First-principles data

When Mn3Pt3Ni2 in P4mm is calculated with SevenNet-0 (machine-learned potential) (remark: not the ground state), the elastic constant C44 is 48.35 GPa, the Poisson's ratio (Voigt–Reuss–Hill average) is 0.421, the vL (polycrystal) is 4.499 km/s, the speed of sound (shear waves, polycrystal) is 1.661 km/s and the Debye temperature (elastic) is 235.7 K.
When Hg3S2Te in P3m1 is calculated with PET-OMAD-S (machine-learned potential), the elastic constant C44 is 9.38 GPa, the Poisson's ratio (Voigt–Reuss–Hill average) is 0.388, the vL (polycrystal) is 2.897 km/s, the speed of sound (shear waves, polycrystal) is 1.240 km/s and the Debye temperature (elastic) is 137.0 K.
We ran PET-OMat-S (machine-learned potential) on AgMn in R-3m, no. 166 (remark: not the ground state) and found that its elastic constant C44 is 38.77 GPa, its Poisson's ratio (Voigt–Reuss–Hill average) is 0.324, its vL (polycrystal) is 3.922 km/s, its speed of sound (shear waves, polycrystal) is 2.001 km/s and its Debye temperature (elastic) is 261.6 K.
When Co4N in Pm-3m (on the lattice of Mn4N) is calculated with DFT-PBEsol, the elastic constant C44 is 84.71 GPa and the maximum atom-resolved spin moment is 1.909 μ_B. When Co4N (Pm-3m) is measured, the ordered moment is 1.48 μB (film, for Co, 300 K, XMCD).
When AlHgInTe4 in I-4, no. 82 is calculated with MACE-MPA-0 (machine-learned potential), the elastic constant C44 is 19.38 GPa.
We ran MACE-MPA-0 (machine-learned potential) on KBiO2 in R-3m and found that its elastic constant C44 is 26.97 GPa, its Poisson's ratio (Voigt–Reuss–Hill average) is 0.281, its vL (polycrystal) is 4.199 km/s, its speed of sound (shear waves, polycrystal) is 2.316 km/s and its Debye temperature (elastic) is 292.0 K.
When ordered In0.5Ga0.5AlO3 in R3, no. 146 is calculated with SevenNet-l3i5+D3(BJ) (machine-learned potential), the elastic constant C44 is 89.00 GPa, the Poisson's ratio (Voigt–Reuss–Hill average) is 0.295, the vL (polycrystal) is 7.713 km/s, the speed of sound (shear waves, polycrystal) is 4.161 km/s and the Debye temperature (elastic) is 643.6 K.
When Co3Fe2Ni3 in R-3m, no. 166 is calculated with SevenNet-0 (machine-learned potential), the elastic constant C44 is 39.45 GPa.
We ran SevenNet-l3i5 (machine-learned potential) on InO5ScZn2 in P6_3/mmc, no. 194 and found that its elastic constant C44 is 44.47 GPa, its Poisson's ratio (Voigt–Reuss–Hill average) is 0.343, its vL (polycrystal) is 6.204 km/s, its speed of sound (shear waves, polycrystal) is 3.034 km/s and its Debye temperature (elastic) is 431.4 K.
When AlN3ScY in P3m1, no. 156 is calculated with PET-MAD-S 1.6 (machine-learned potential), the elastic constant C44 is 129.1 GPa, the Poisson's ratio (Voigt–Reuss–Hill average) is 0.235, the vL (polycrystal) is 8.426 km/s, the speed of sound (shear waves, polycrystal) is 4.957 km/s and the Debye temperature (elastic) is 727.5 K.
When Co9MnPt2 in P-3m1, no. 164 is calculated with SevenNet-l3i5 (machine-learned potential), the elastic constant C44 is 71.61 GPa, the Poisson's ratio (Voigt–Reuss–Hill average) is 0.287, the vL (polycrystal) is 5.135 km/s, the speed of sound (shear waves, polycrystal) is 2.808 km/s and the Debye temperature (elastic) is 411.5 K.
We ran PET-MAD-S 1.6 (machine-learned potential) on AlAs3GaIn in P3m1, no. 156 and found that its elastic constant C44 is 30.49 GPa, its Poisson's ratio (Voigt–Reuss–Hill average) is 0.266, its Vickers hardness predicted by an empirical model is 5.179 GPa, its vL (polycrystal) is 4.691 km/s, its speed of sound (shear waves, polycrystal) is 2.647 km/s and its Debye temperature (elastic) is 301.1 K.